{"formula": "CuAl2O4", "sg": "I41/amd", "case": "Be substituting for Al, 1 in 8", "xc": "PBEsol+DMFT", "maximum long-time d-shell magnetic moment in the paramagnetic phase [μB]": 0.904, "largest unscreened (instantaneous) d-shell local moment [μB]": 1.036}
{"formula": "Tl₂BiAsTe₄", "sg": "P2/m", "case": "neutral thallium vacancy defect (site 1 of 2), vs. pure elements, 32 atoms/cell", "xc": "optPBE-vdW", "remark": "doubtful: it includes the strain energy of another functional's geometry", "formation energy [eV]": 1.04}
{"formula": "ZrMnPt2", "sg": "P4/mmm", "case": "neutral Mn vacancy, 32-atom cell, from the pure elements", "xc": "SevenNet-0 (machine-learned potential)", "formation energy [eV]": 0.73}
{"formula": "Pt2Pd", "sg": "I4/mmm", "case": "(110) surface, 9.8 Å film", "xc": "MS-B86bl", "density of electronic states g(E) within roughly 0.2 eV on either side of the Fermi level [states/eV per atom]": 1.720}
{"formula": "Pb₄SnS₅", "sg": "C2/m", "xc": "HISS+SOC", "theoretical bandgap [eV]": 0.30, "expt.": "Pb0.8Sn0.2S (alloy, Pnma): band gap = 1.22 eV (295 K, diffuse reflectance)"}
{"formula": "YMnCo₄", "sg": "F4̄3m", "case": "iron dopant on a manganese site, substituted fraction x = 1/4", "xc": "rev-vdW-DF2", "density of electronic states g(E) within roughly 0.4 eV on either side of the Fermi level [states/eV per atom]": 1.157, "spin polarization near E_F [%]": -63.46, "cell spin magnetic moment [μB]": 36.42, "highest spin moment of any atom [μB]": 3.610}
{"formula": "Ta₆WC₇", "sg": "P1̄", "case": "neutral boron in an interstitial position, vs. pure elements, 42 atoms/cell", "xc": "r2SCAN", "formation energy [eV]": 3.03}
{"formula": "ordered AlAs₀.₆Sb₀.₄", "sg": "R3m", "case": "neutral aluminum on the antimony site (site 2 of 2), vs. pure elements, 40 atoms/cell", "xc": "PBEsol", "remark": "doubtful", "formation energy [eV]": 1.97}